Calculated properties

HSE06 run on LiZn2PCl2 (I-4m2, #119) finished: atomic volume = 21.7 Å³/atom
r2SCAN run on Cu3Sc2AlO6 (copper scandium aluminum oxide) (R-3c, #167) finished: enthalpy of formation = -2.46 eV per atom
r2SCAN+rVV10 run on In14NbTe14 (indium niobium telluride) (P-1, #2) (remark: the magnetic order is undecided) finished: total magnetic moment per atom = 0.10 μB per atom
r2SCAN run on Sc3Zr6C8 (scandium zirconium carbide) (P3m1, #156) finished: enthalpy of formation = -0.87 eV per atom
r2SCAN run on B2 FeSi finished: shear modulus μ = 139 GPa, Young modulus = 355 GPa; vs measured: FeSi (P213): shear modulus = 116.5 GPa (ultrasonic interferometry with synchrotron X-rays), Young's modulus = 310 GPa
r2SCAN+rVV10 run on GaB4As5 (312) surface (I-4, #82) finished: γ_surf = 1.37 J m-2
r2SCAN+D4 run on BiSe (bismuth selenide) (R3m, #160) finished: enthalpy of formation = -0.31 eV per atom; vs measured: BiSe (P-3m1): formation enthalpy = -48.1 kJ/mol (298.15 K, direct synthesis calorimetry)
r2SCAN+rVV10 run on VO(AsO4) (P4_2/mbc, #135) finished: enthalpy of formation = -1.87 eV per atom
r2SCAN run on Na2La2Mn2AlO10 (I4/mmm, #139) (remark: the magnetic order is undecided) finished: abs(P(EF)) = 83 %, energy by which FM order is favored over the best competing order = 1 meV per magnetic atom
r2SCAN run on Ti4C3Se (R-3m, #166) finished: shear modulus μ = 140 GPa, Young modulus = 341 GPa
HSEsol run on NH4Cu2Mg2Br7 (Pc) finished: atomic volume = 22.1 Å³/atom
HSE06 run on ThTeS (P-62m, #189) finished: computed band gap Eg = 0.59 eV